We ran hybrid DFT (HSE06) on LuSAG (Al3Sc2Lu3O12) and found that its theoretical smallest direct band-gap energy Eg,dir is 6.37 eV and its theoretical band gap including spin-orbit coupling is 6.35 eV.

We ran HSE06+D3 on GaH2P3O10·2H2O (P2/c) and found that its theoretical smallest direct band-gap energy Eg,dir is 7.51 eV, its volumetric mass density is 2.65 g/cm^3 and its energy relative to competing phases is 11 meV/atom.

We ran r2SCANh on magnesium ditelluride (MgTe2) (Pnnm) and found that its theoretical smallest direct band-gap energy Eg,dir is 1.59 eV, its volumetric mass density is 5.09 g/cm^3 and its energy relative to competing phases is 40 meV/atom.

We ran r2SCAN+U on K3FeO4 (Pnma) and found that its theoretical smallest direct band-gap energy Eg,dir is 0.69 eV.

We ran DFT (r2SCAN) on HgAs2 (P43212) and found that its theoretical smallest direct band-gap energy Eg,dir is 0.60 eV.

We ran hybrid DFT (HSE06) on TaZnCaN3 (Cc) and found that its theoretical smallest direct band-gap energy Eg,dir is 4.13 eV, its theoretical band gap including spin-orbit coupling is 3.92 eV, its volumetric mass density is 6.26 g/cm^3 and its energy relative to competing phases is 10 meV/atom.

Measurements on CuBS2 (I-42d) find a band gap of 3.61 eV (powder, UV-Vis diffuse reflectance). When CuBS2 (P-4m2) is calculated with hybrid DFT (HSE06), the theoretical smallest direct band-gap energy Eg,dir is 1.90 eV.

When CaSi2B2O8 (P-1) is calculated with hybrid DFT (HSE06), the theoretical smallest direct band-gap energy Eg,dir is 8.40 eV.